When PbCdSe2 (R-3m) is calculated with DFT (PBE) (remark: without LO-TO splitting), the highest phonon wavenumber at q = 0 (without LO–TO splitting) is 145 cm⁻¹.
We ran PET-OMAD-S (machine-learned potential) on B2 WMo (Pm-3m) (remark: without LO-TO splitting) and found that its highest phonon wavenumber at q = 0 (without LO–TO splitting) is 179 cm⁻¹.
We ran MACE-MPA-0 (machine-learned potential) on TiAgAl (I4mm) (remark: without LO-TO splitting) and found that its highest phonon wavenumber at q = 0 (without LO–TO splitting) is 297 cm⁻¹.
When SiC (P3m1) (at 7.5 GPa) is calculated with DFT (PBEsol) (remark: without LO-TO splitting), the highest phonon wavenumber at q = 0 (without LO–TO splitting) is 952 cm⁻¹. Experimentally, SiC (3C (zinc blende), F-43m) at ambient pressure has a highest zone-centre phonon of 797.5 cm⁻¹ (292 K, FTIR reflectance).
We ran DFT (PBEsol) on Sc2GaN3 (I4/mmm) (remark: without LO-TO splitting) and found that its highest phonon wavenumber at q = 0 (without LO–TO splitting) is 647 cm⁻¹.
We ran DFT (PBEsol) on hexagonal NbB2 (remark: without LO-TO splitting) and found that its highest phonon wavenumber at q = 0 (without LO–TO splitting) is 810 cm⁻¹.
When Ta2Mo2CN (I-4m2) is calculated with r2SCAN meta-GGA (remark: without LO-TO splitting), the highest phonon wavenumber at q = 0 (without LO–TO splitting) is 665 cm⁻¹.
When TiS (P63/mmc) is calculated with DFT (PBEsol) (remark: without LO-TO splitting), the highest phonon wavenumber at q = 0 (without LO–TO splitting) is 361 cm⁻¹.